First-principles data

[r²SCAN] Li2NbO6V (P4/m, tetragonal), with the lattice vectors of Li2TaNbO6 (remark: doubtful): orientationally averaged effective hole mass (harmonic average) = 1.834 m_e
[PBE+D3(BJ)] CdSe5Zn4 (I-4m2, tetragonal) (remark: doubtful: it includes the strain energy of another functional's geometry): ΔHf = -0.64 eV/atom
[GGA-PBEsol] MoPt2W (Pm, monoclinic), +3% uniaxial deformation along [001]: mean density of states in a window of roughly ±0.2 eV centred on EF = 0.762 states/eV per atom, strain energy per atom = 12.75 meV/atom, stress along the uniaxial loading direction (positive for tension) = 8.356 GPa
[MACE-MPA-0 (machine-learned potential)] GePt4Si3 (R3m, rhombohedral): volume per atom = 15.3 Å³ per atom
[PBEsol0] Al2SeTe (R3m, rhombohedral): calculated band-gap energy = 2.19 eV
[LDA] AuNSc3 (Pm-3m, cubic): lowest zone-center optical phonon frequency (negative if imaginary) = 104.9 cm⁻¹
[GGA-PBE] Al2NP (P3m1, trigonal): ΔHf = -0.69 eV/atom
[GGA-PBE] Al3BN4 (Pm, monoclinic): shortest Al–neighbor distance in the first coordination shell = 1.843 Å, largest Al–ligand distance in the first coordination shell = 1.959 Å
[GGA-PBE] Fe (iron) (I4/mmm, tetragonal): cell parameter a = 2.419 Å, unit cell dimension c = 3.680 Å, ρ_calc = 8.615 g/cm³, mean nearest-neighbor separation = 2.419 Å [lab value: Fe (α, bcc, Im-3m): density = 7.87 g/cm³ (298 K)]
[MACE-MPA-0+D3(BJ) (machine-learned potential)] BiOS2Y (P4/nmm, tetragonal): elastic stiffness coefficient c44 = 17.69 GPa, polycrystalline Poisson's ratio ν (Hill average) = 0.311, isotropic aggregate VP = 4.487 km/s, transverse wave speed cT in a polycrystalline solid = 2.348 km/s, θD from elastic constants = 283.1 K
[r²SCAN] Cd3HgS4 (P3m1, trigonal), with the lattice vectors of Cd3HgSe4 (remark: without LO-TO splitting): highest Γ-point phonon frequency = 247 cm⁻¹
[r²SCAN] CCl4OSc4, two-dimensional crystal, isotropic in-plane strain of +3%: electron work function = 4.21 eV
[optB86b-vdW] AuCoH4O4 (P-1, triclinic) (remark: doubtful): mean density of states in a window of roughly ±0.2 eV centred on EF = 0.341 states/eV per atom, electron spin polarization in an energy window around EF = -53.79 %
[PET-OMat-S (machine-learned potential)] NiSi4Zr (R-3m, rhombohedral): elastic stiffness coefficient c44 = 75.72 GPa
[r²SCAN] hexagonal sodium antimonide (P6_3/mmc, hexagonal), at a pressure of 6 GPa: volume per atom = 24.0 Å³ per atom [lab value: Na3Sb (P63/mmc) at ambient pressure: volume = 29.48 Å³/atom (diffraction)]
[r²SCAN] Sn2CO2, sheet, +1.5% biaxial strain in its plane: IP = 7.27 eV
[vdW-DF2] AlInO3 (R3m, rhombohedral): K0 = 157 GPa
[GGA-PBEsol] Ga5InAs6 (P3m1): ΔHf = -0.28 eV/atom
[GGA-PBEsol] CdH2O4Si (Pm, monoclinic): ΔHf = -1.67 eV/atom
[LDA] CdCu2O4Sn (P-3m1, trigonal): net magnetic moment μ = 0.00 μB/atom
[GGA-PBEsol] Cu2SnSiO6 (R3): volume per atom = 10.1 Å³ per atom
[r²SCAN] half-Heusler BiNiSc (remark: doubtful: the gap is so narrow that the bands may be inverted): electron effective mass m* = 0.77 m_e
[LDA] BiIO2Th2 (P4mm, tetragonal): ΔHf = -2.65 eV/atom
[mBJ] MgZnSn2O6 (R3): orientationally averaged effective hole mass (harmonic average) = 2.574 m_e